Formula  Space group  System  Functional  Result  observed
η-Nb$_3$Cr$_3$C  -  -  PBEsol  atomic volume 13.3 Å³/atom  -
trigonal CdZn$_4$S$_5$ (cadmium zinc sulfide)  P3m1, #156  -  r²SCAN+rVV10  atomic volume 20.4 Å³/atom  -
Ag2HfTeO6  R3  -  r2SCAN  ε$_{elec}$ from r2SCAN 4.43  -
rhombohedral TlHoTe$_2$ (thallium holmium telluride)  R-3m, #166  -  r²SCAN+rVV10  atomic volume 33.7 Å³/atom  -
rhombohedral Ba$_2$TmBiO$_6$ (barium thulium bismuth oxide)  R-3, #148  -  r2SCAN  self-trapped electron level depth 1.36 eV; self-trapping energy E$_{ST}$ for electrons 0.38 eV  -
rhombohedral intermetallic Y$_3$Pd$_4$  R-3, #148  C at an interstitial site ($\mathrm{C_{i}}$)  r2SCAN  C binding energy (one added atom) -1.39 eV; relaxation volume Ω$_{rel}$ of an interstitial carbon atom 5.9 Å3; change in total magnetization of the cell upon insertion of one C atom 0.00 μ_B  -
(NH4)2NaInF6  Fm-3m  -  r²SCAN+rVV10  ρ 3.10 g/cm^3; formation energy ΔE$_{cp}$ relative to the most competing phases 0 meV/atom; cohesive energy per atom 3.69 eV/atom  -
orthorhombic CuHgInTe$_3$ (copper mercury indium telluride)  C222$_1$, #20  (010) face  HSE06, as a correction to r²SCAN+rVV10  HSE06 ionization potential of the most stable surface 4.92 eV; EA (HSE06) 4.10 eV  -
Mg3TiO2(BO3)2  Pmc21  -  r2SCAN  atomic volume 9.6 Å³/atom  -
monoclinic intermetallic Sc$_2$NiGa$_3$  Cm, #8  -  r2SCAN  modulus of rigidity 59 GPa; modulus of elasticity in tension 149 GPa  -
orthorhombic Ag$_2$HgSiSe$_3$S  Pmn2$_1$, #31  -  r²SCAN+rVV10  bulk elastic modulus 52 GPa  -
orthorhombic BaB$_2$O$_4$  Pbcn, #60  -  r2SCAN  E$_f$ -2.88 eV/atom  -
monoclinic AgCdInPo$_3$  Cm, #8  -  r²SCAN+rVV10  E$_{form}$ of the lowest-energy stoichiometric antisite pair 0.07 eV  -
K2NaBP2  C2/m  -  r2SCAN  E$_f$ -0.54 eV/atom  -
Th2Zn2Te  R-3m  -  r2SCAN  modulus of rigidity 47 GPa; modulus of elasticity in tension 118 GPa  -
tetragonal K$_3$Zn$_2$F$_7$ (potassium zinc fluoride)  I4/mmm, #139  -  r2SCAN  E$_f$ -2.86 eV/atom  -
tetragonal intermetallic Pd$_5$Al$_3$ (114) surface  I4/mmm, #139  -  r2SCAN  workfunction 4.78 eV  -
CaTi2SnO6  Amm2  -  HSE06  calculated energy gap 2.87 eV  -
orthorhombic intermetallic IrPt$_3$Al$_2$  Pmma, #51  -  r2SCAN  bulk elastic modulus 244 GPa  -
TiO$_2$-B  -  -  r2SCAN  atomic volume 11.9 Å³/atom  TiO2 (P42/mnm): volume 10.41 Å³/atom (diffraction)
geikielite (MgTiO$_3$)  -  -  an optimally tuned hybrid (PBE-based)  calculated direct–fundamental bandgap difference (optimally tuned hybrid functional) 0.02 eV; tuned short-range Fock exchange fraction α 25.2 %; second central moment of the Wannier function used in the tuning procedure 1.00 Å²  -
cubic intermetallic YMgFe$_4$ (110) surface  F-43m, #216  -  r2SCAN  surface formation energy 1.65 J/m^2  -
tetragonal NdCu2Zn9 (2 1 0) surface  I4_1/amd  -  RPBE  E$_{ads}$(H) from RPBE -0.291 eV; CO adsorption energy (RPBE) -0.99 eV; E$_{ads}$(H) − E$_{ads}$(CO) (RPBE) 0.70 eV  -
cubic Ni$_6$AlSi (nickel aluminum silicide)  Fm-3m, #225  -  r2SCAN  modulus of rigidity 108 GPa; modulus of elasticity in tension 279 GPa  -